First-principles data

Within DFT-PBEsol, tantalum arsenide (TaAs) in #109 (pressurized to 4 GPa) is found to have a lattice constant a of 3.416 Å, a lattice constant c of 11.48 Å, a density of 12.69 g/cm³, a mean distance to the nearest neighbour of 2.579 Å, a shortest distance from Ta to its first shell of neighbours of 2.579 Å and a longest distance from Ta to its first shell of neighbours of 2.590 Å. Measurements on TaAs (body-centred tetragonal NbAs type, I41md) at ambient pressure find a = 3.435, c = 11.641 Å (literature crystal structure determination).